First-principles data

- SnGeO4 (space group P21/c, monoclinic), (010)-oriented surface, thickness t = 9.3 Å: HSE06 computed Eg 3.4 eV
- Cd2ZnCl6 (space group C2/m), sheet, 1 layer: HSE06@PBE computed Eg 5.4 eV
- cubic RbCdCl3 (space group Pm-3m): PBE computed Eg 1.8 eV
- TiTaSi4 (space group F222): r²SCAN+rVV10 computed Eg 0.0 eV
- GaAlAsBi (space group R3m, rhombohedral), (11-20)-oriented surface, thickness t = 6.5 Å: PBE computed Eg 0.0 eV
- Ti2TaVGe4Si4 (space group C222, orthorhombic): PBE computed Eg 0.0 eV
- SnSiO4 (space group P-421m, tetragonal), (100)-oriented surface, thickness t = 4.5 Å: PBEsol+D3(BJ) computed Eg 2.7 eV
- InAl2P3 (space group I-4m2, tetragonal): HSE06@PBE computed Eg 2.3 eV
- AlN: LDA computed Eg 4.6 eV; vs experiment: band gap 6.2 eV (wurtzite, 298 K)
- Sb4S3Se3 (space group Pmc21, orthorhombic): HSE06@PBE computed Eg 1.3 eV; vs experiment: Sb4S3Se3 (alloy, Pnma): band gap 1.33 eV (nanostructure, optical absorption)
- Al, (111)-oriented surface, thickness t = 11.7 Å: PBEsol computed Eg 0.0 eV; vs experiment: bulk Al (Fm-3m): band gap 0 eV (a metal, no gap)
- MgO, (110) thin film, thickness ≈ 7 Å, Zn substituted for the outermost Mg: HSE06@PBE computed Eg 2.6 eV